{"compound": "In5GaSbBi5", "space_group": "Pmm2", "system": "+2% uniaxial strain along [010]", "method": "PBE+D3(BJ)", "longest Bi–X distance (X = first-shell neighbor) [angstrom]": 3.149, "mean ε_trans [%]": -0.761}
{"compound": "LuF3", "space_group": "No. 164", "method": "DFT (PBE)", "remark": "doubtful", "a [angstrom]": 3.873, "c-axis lattice parameter [angstrom]": 4.252, "average distance from each atom to its closest neighbor [angstrom]": 2.204, "d_min(Lu–first shell) [angstrom]": 2.126, "longest Lu–X distance (X = first-shell neighbor) [angstrom]": 2.281}
{"compound": "wurtzite GaP", "space_group": "No. 186", "experiment": "GaP (F-43m): formation enthalpy -100 kJ/mol (298 K, thermochemical tables)", "method": "DFT (LDA)", "remark": "doubtful: it includes the strain energy of another functional's geometry", "formation energy per atom [eV/atom]": -0.40}
{"compound": "Mo2PtAg", "space_group": "Pmm2", "system": "-1.2% uniaxial strain along [010]", "method": "DFT (LDA)", "density of states N(E) averaged over approximately EF ± 0.2 eV [states/eV per atom]": 0.565, "strain energy Es [meV atom⁻¹]": 2.925, "uniaxial tensile stress (negative in compression) [GPa]": -5.143}
{"compound": "CaCl2", "system": "sheet, +3% uniaxial strain in its plane, at right angles to a shortest lattice vector", "method": "DFT (LDA)", "ionization potential [eV]": 8.18}
{"compound": "NbWO4", "space_group": "Cmmm", "method": "DFT (PBE)", "remark": "doubtful: the average over energy may be far from the value at the Fermi level itself, and can even change the other way", "density of states N(E) averaged over approximately EF ± 0.2 eV [states/eV per atom]": 0.474}
{"compound": "Na2NiO2", "space_group": "I4/mmm", "method": "AM05", "lowest ω_opt(Γ) (< 0 if imaginary) [cm^-1]": 124.0}
{"compound": "CSi2", "space_group": "No. 74", "system": "at 3 gigapascals", "method": "DFT (PBEsol)", "density of states N(E) averaged over approximately EF ± 0.2 eV [states/eV per atom]": 0.281}
{"compound": "TiSnPb2O6", "space_group": "No. 99", "system": "at 6 gigapascals", "method": "DFT (LDA)", "average volume per atom [Å³ per atom]": 12.3}
{"compound": "SnGe5", "space_group": "Imm2", "system": "+2.4% biaxial strain in the (100) plane, other dimensions held", "method": "rev-vdW-DF2", "density of states N(E) averaged over approximately EF ± 0.2 eV [states/eV per atom]": 0.083, "strain energy Es [meV atom⁻¹]": 11.27, "mean in-plane normal stress in the tension-positive convention [GPa]": 2.721}
{"compound": "TaP", "space_group": "No. 109", "system": "-2.4% uniaxial deformation along [100]", "experiment": "unstrained TaP (I41md): highest zone-centre phonon 411 cm⁻¹ (single crystal, Raman at room temperature)", "method": "DFT (r2SCAN)", "remark": "without LO-TO splitting", "maximum zone-center phonon frequency (no LO-TO splitting) [cm^-1]": 413}
{"compound": "ordered Hf0.5Ti0.5O2", "space_group": "No. 115", "system": "same cell size and shape as HfSnO4", "method": "revPBE", "hole eff. mass (directional harmonic avg.) [mₑ]": 1.591}
{"compound": "defect chalcopyrite Ga2CdSe4", "space_group": "No. 82", "system": "under biaxial strain of +3% in the (001) plane", "experiment": "unstrained Ga2CdSe4 (I-4): volume 25.28 Å³/atom (diffraction)", "method": "DFT (LDA)", "average volume per atom [Å³ per atom]": 25.1}
{"compound": "ScB2N3", "space_group": "No. 12", "method": "DFT (LDA)", "remark": "doubtful: it includes the strain energy of another functional's geometry", "formation energy per atom [eV/atom]": -1.66}
{"compound": "Ge2CO6", "space_group": "C222", "system": "at 5 GPa", "method": "HSE06@PBE", "theoretical direct band gap [eV]": 5.458}
{"compound": "FeTl3Na3O4", "space_group": "No. 186", "method": "DFT (r2SCAN)", "net magnetic moment μ [μ_B/atom]": 0.00}
{"compound": "NbP", "space_group": "No. 109", "system": "(110) plane strained biaxially by -3%, remaining dimensions unchanged", "method": "DFT (PBEsol)", "lowest ω_opt(Γ) (< 0 if imaginary) [cm^-1]": 197.6}
{"compound": "AlLaSi2O7", "space_group": "No. 5", "method": "HSE06@PBE", "theoretical band gap Eg [eV]": 6.60}
{"compound": "WTi2SnS8", "space_group": "C2/m", "method": "PET-MAD-S 1.6 (machine-learned potential)", "formation energy per atom [eV/atom]": -1.03}
{"compound": "cubic PbTiO3", "space_group": "Pm-3m", "method": "TPSS", "hole eff. mass (directional harmonic avg.) [mₑ]": 0.426}
{"compound": "Nb6CN2", "space_group": "No. 164", "method": "AM05", "remark": "doubtful: it includes the strain energy of another functional's geometry", "formation energy per atom [eV/atom]": -0.88}
{"compound": "Al2Co6Gd3", "space_group": "No. 229", "method": "PBE+U", "net magnetic moment μ [μ_B/atom]": 1.56}
{"compound": "WSe2", "space_group": "No. 194", "system": "same cell size and shape as WS2", "experiment": "unstrained WSe2 (2H, P63/mmc): band gap 1.2 eV (bulk, indirect)", "method": "DFT (r2SCAN)", "theoretical band gap Eg [eV]": 0.77}
{"compound": "SnSi5C6", "space_group": "P3m1", "system": "-2.4% biaxial strain in the (0001) plane", "method": "DFT (PBE)", "theoretical band gap Eg [eV]": 0.61}
{"compound": "SnAuAg2", "space_group": "No. 25", "system": "same cell size and shape as Ag2CuSn", "method": "DFT (PBEsol)", "theoretical band gap Eg [eV]": 0.00}
{"compound": "Al3YO6", "space_group": "No. 146", "method": "DFT (PBEsol)", "average electron effective mass [mₑ]": 0.43}
{"compound": "In5CdLi6", "space_group": "No. 156", "method": "DFT (PBEsol)", "formation energy per atom [eV/atom]": -0.33}
{"compound": "Ni2Co3Si10", "space_group": "No. 12", "system": "under biaxial strain of -2.4% in the (001) plane", "method": "DFT (PBE)", "density of states N(E) averaged over approximately EF ± 0.4 eV [states/eV per atom]": 0.217, "strain energy Es [meV atom⁻¹]": 12.50, "mean in-plane normal stress in the tension-positive convention [GPa]": -6.681}
{"compound": "CdSnTe2", "space_group": "No. 166", "method": "DFT (PBEsol)", "density ρ [g/cc]": 6.976, "average distance from each atom to its closest neighbor [angstrom]": 3.046, "a [angstrom]": 4.365, "c-axis lattice parameter [angstrom]": 21.05, "avg. NN distance at the Cd site (6 neighbors) [angstrom]": 3.022}
{"compound": "wurtzite CuCl", "space_group": "P63mc", "experiment": "volume 21.25 Å³/atom (diffraction)", "method": "DFT (PBEsol)", "average volume per atom [Å³ per atom]": 18.4}
{"compound": "MnCdSe2", "space_group": "No. 6", "system": "under biaxial strain of +1% in the (100) plane", "method": "DFT (r2SCAN)", "longest Cd–X distance (X = first-shell neighbor) [angstrom]": 2.670, "out-of-plane strain normal to (100) [%]": -0.900}
{"compound": "HfZrN2", "space_group": "P4/nmm", "method": "PET-MAD-S 1.6 (machine-learned potential)", "average volume per atom [Å³ per atom]": 11.9}